DFT results

| compound | symmetry | system | method | bulk modulus [GPa] | measured |
|---|---|---|---|---|---|
| ZrB2P2 | #187 | - | r2SCAN meta-GGA | 152 | - |
| Sc16IrGa6Al9 | #225 | - | r2SCAN meta-GGA | 84 | - |
| Mn2NbSi | #225 | - | r2SCAN meta-GGA | 137 | - |
| ZnGaMoO4 | R3m | - | r2SCAN+U | 191 | - |
| ordered Cs0.6Li0.4I | #62 | - | r2SCAN meta-GGA | 9 | - |
| HfZrCo4Si2 | P-6m2 | - | r2SCAN meta-GGA | 164 | - |
| D022 CrNi3 | - | - | r2SCAN meta-GGA | 196 | - |
| FeMoF6 | #12 | - | r2SCAN+U | 30 | - |
| FrHgSb | #194 | - | r2SCAN+rVV10 | 25 | - |
| Re5B7 | P-6m2 | no spin | r2SCAN meta-GGA | 360 | - |
| U4Co4GaAl | #47 | - | r2SCAN meta-GGA | 117 | - |
| Ba7Cu3Nb4O21 | #146 | - | r2SCAN meta-GGA | 142 | - |
| TiO2-II | - | - | r2SCAN+U | 231 | bulk modulus = 206 GPa (quasi-hydrostatic compression in a laser-heated diamond anvil cell) |
| BaRuF5 | #19 | - | r2SCAN meta-GGA | 57 | - |
| LiCrBO3(OH) | #9 | - | r2SCAN+U | 183 | - |
| LiHg2InS4 | #82 | - | r2SCAN+rVV10 | 51 | - |
| Ti3VN4 | #221 | - | DFT (PBEsol) | 299 | - |
| V3BrF7 | #131 | - | r2SCAN+U | 53 | - |
| ThSeS | #62 | - | r2SCAN meta-GGA | 99 | - |
| PtSnO4 | #10 | - | r2SCAN meta-GGA | 214 | - |
| AlTi4Mo16S32 | #215 | - | r2SCAN meta-GGA | 98 | - |
| HfMoCo4Al2 | #123 | - | r2SCAN meta-GGA | 195 | - |
| Mg5Ni2O8 | #71 | - | r2SCAN+U | 161 | - |
| Y2FeMoO6 | #14 | - | r2SCAN+U | 174 | - |
| Ta30Ir7Cu3 | #47 | - | r2SCAN meta-GGA | 239 | - |
| La2FeVO6 | P21/c | - | r2SCAN+U | 177 | - |
| Ba2RuO3N | #71 | - | r2SCAN meta-GGA | 127 | - |
| CsTlFeCrVO5(PO4) | #12 | - | r2SCAN+U | 37 | - |
| TaNb2C3 | #12 | - | r2SCAN meta-GGA | 321 | - |
| Cr3Be3C | #227 | - | DFT (PBEsol) | 234 | - |
| Ta4MnFe2Co3Si2 | Amm2 | - | r2SCAN meta-GGA | 234 | - |
| PbCu6O8 | #225 | - | r2SCAN+U | 140 | - |